Q: What does vdW-DF2 give for monoclinic Ir2 Lu5 (#15) (remark: doubtful: it includes the strain energy of another functional's geometry)?
A: The formation energy from the elements is -0.75 eV per atom.

Q: What does DFT (r2SCAN) give for the (001) monoclinic Co5 Pt2 surface (#12) (thickness t = 11.4 Å)?
A: The total magnetic moment per atom is 1.50 Bohr magnetons per atom.

Q: What does DFT (PBEsol) give for cubic Laves phase terbium dialuminide (remark: doubtful)?
A: The density of states N(E) averaged over approximately E_F ± 0.4 eV is 2.398 states/eV per atom.

Task: estimate the DFT (PBEsol) result for orthorhombic Ga1 Nb6 Ti1 (#38).
Answer: density of states N(E) averaged over approximately E_F ± 0.4 eV 1.010 states/eV per atom

Task: estimate the rVV10 result for a sheet of rhombohedral TiCl2 (titanium dichloride) (#160) (number of layers: 3) (remark: doubtful).
Answer: E_vac − E_CBM 3.70 eV

Task: estimate the DFT (r2SCAN) result for the (101) tetragonal Co1 Pt1 Zr4 surface (#124) (thickness t = 8.3 Å).
Answer: avg. NN distance r_NN 2.605 angstrom, slab thickness d between the centres of the outermost atoms 6.912 angstrom and shortest nearest-neighbor distance 2.495 angstrom

Task: estimate the DFT (PBEsol) result for tetragonal Ag2 Br4 Zn1 (#111).
Answer: volume per atom 29.2 A^3/atom

Q: What does hybrid DFT (HSE06) give for a Va_S^{0} center in braggite (PdPt3S4) (32-site supercell, all Δμ = 0 relative to the elemental phases) (remark: doubtful: it includes the strain energy of another functional's geometry)?
A: The defect formation enthalpy ΔH_f is 3.96 eV.

Q: What does DFT (r2SCAN) give for K8Na3Tl13 (R-3m)?
A: The lattice constant a is 11.13 angstrom and the lattice parameter c is 23.38 angstrom.
As measured, it has a = 11.089, c = 23.154 Å (X-ray diffraction).

Q: What does DFT (r2SCAN) give for the (100) surface of Al3AsSb2 (I-4m2) (4.3 Å film)?
A: The surface energy γ is 0.57 J m-2.

Task: estimate the DFT (r2SCAN) result for a Sn_As center in tetragonal As1 Pt5 Zr1 (#123) (1 out of 4).
Answer: substitution energy E_sub -0.28 eV

Task: estimate the PET-OMAD-S (machine-learned potential) result for orthorhombic Hg2 Mg1 S1 Se2 (#36).
Answer: formation energy from the elements -0.56 eV per atom

Task: estimate the PET-OMat-S (machine-learned potential) result for a H_i^{0} center in tetragonal Ba1 Ga6 Zn2 (#123) (36-site supercell, all Δμ = 0 relative to the elemental phases).
Answer: defect formation enthalpy ΔH_f 0.57 eV

Q: What does hybrid DFT (HSE06) give for a neutral Al-on-La antisite in LaIrAl (Pnma) (24-atom cell, from the pure elements) (remark: doubtful: it includes the strain energy of another functional's geometry)?
A: The defect formation enthalpy ΔH_f is 1.13 eV.

Q: What does AM05 give for the (100) tetragonal Ag2 La1 Pd5 surface (#139) (thickness t = 4.2 Å)?
A: The E_vac − E_F is 3.79 eV.

Task: estimate the hybrid DFT (HSE06) result for the (110) surface of Ba3Au (Cmcm) (12.6 Å film) (remark: doubtful: it includes the strain energy of another functional's geometry).
Answer: surface energy γ 0.40 J m-2

Task: estimate the DFT (PBEsol) result for the (0001) trigonal Mn2 Ni9 Pt1 surface (#164) (thickness t = 18.4 Å).
Answer: E_vac − E_F 5.14 eV

Q: What does HSE03 give for the (110) tetragonal Co5 Mn1 surface (#123) (thickness t = 5.2 Å)?
A: The total magnetic moment per atom is 2.24 Bohr magnetons per atom.

Task: estimate the DFT (r2SCAN) result for the (110) tetragonal Cd1 K1 O2 Rb1 surface (#107) (thickness t = 8.5 Å).
Answer: E_vac − E_CBM 2.02 eV

Task: estimate the MACE-MPA-0 (machine-learned potential) result for orthorhombic C4 Ga1 Hf8 In1 Te2 (#44).
Answer: bulk modulus 155 GPa

Q: What does r²SCAN+rVV10 give for RuPtNi2Al4 (P4/mmm)?
A: The density of states N(E) averaged over approximately E_F ± 0.4 eV is 0.365 states/eV per atom.

Task: estimate the HSEsol+SOC result for tetragonal Ir1 Rh1 Ti4 (#123).
Answer: density of states N(E) averaged over approximately E_F ± 0.2 eV 0.307 states/eV per atom

Task: estimate the r²SCAN+rVV10 result for a Va_Rh^{0} center in tetragonal Cu2 In2 Ni1 Rh1 Zr2 (#115) (32-site supercell, all Δμ = 0 relative to the elemental phases).
Answer: defect formation enthalpy ΔH_f 1.62 eV

Q: What does DFT (PBEsol) give for a Re_In center in rh-indium sesquioxide (1 out of 16) (remark: doubtful: the moment doesn't fit the electron count, so bands are partly filled on this k-mesh)?
A: The cell spin magnetic moment is 2.958 μ_B and the maximum spin magnetic moment on a single atom is 1.587 μ_B.